Calculated properties

K4Br2IClF4 (Amm2)
functional: LDA
calculated Eg (direct): 1.742 eV

SnGe₅S₂Te₄ (Cm, no. 8), +2% uniaxial strain along [100]
functional: revM06
calculated Eg (direct): 1.842 eV

HgCd₃S₂Se₂ (R3m, no. 160)
functional: PBEsol
remark: doubtful: the gap is so narrow that the bands may be crossed or inverted
calculated Eg (direct): 0.040 eV

AgCu₂VSe₄ (P4̄2m, no. 111)
functional: HSE06
calculated Eg (direct): 1.965 eV

MgCN₂ (R3̄m, no. 166), +1% biaxial strain in the (0001) plane
functional: PBEsol
calculated Eg (direct): 4.419 eV

Ga₂PSb (Pmn2₁, no. 31)
functional: mBJ
calculated Eg (direct): 0.592 eV

Ca₂GeSiN₄ (I4̄, no. 82)
functional: r2SCAN+D3(BJ)
calculated Eg (direct): 4.391 eV

wurtz-stannite Ag₂CdSiS₄, +3.6% shear strain between [010] and [100]
functional: HSE06
calculated Eg (direct): 2.202 eV
strain-induced change in total energy: 1.463 meV atom⁻¹
τ_shear: 0.576 GPa
observed: unstrained Ag2CdSiS4 (Pmn21): band gap 2.56 eV (powder, diffuse reflectance)

Sb₂S₃ (P2₁/c, no. 14), -0.8% biaxial strain in the (010) plane
functional: HSE06+D3(BJ)
calculated Eg (direct): 2.291 eV
observed: unstrained Sb2S3 (Pnma): smallest direct gap 1.72 eV (single crystal, optical absorption)

Bi3AsSe6 (R3m)
functional: r2SCAN+D3(BJ)
calculated Eg (direct): 0.367 eV

SrAgP (P63/mmc), on the lattice of BaAgP
functional: HSEsol
calculated Eg (direct): 0.339 eV

Al₄P₃As (R3m, no. 160)
functional: WC
calculated Eg (direct): 2.122 eV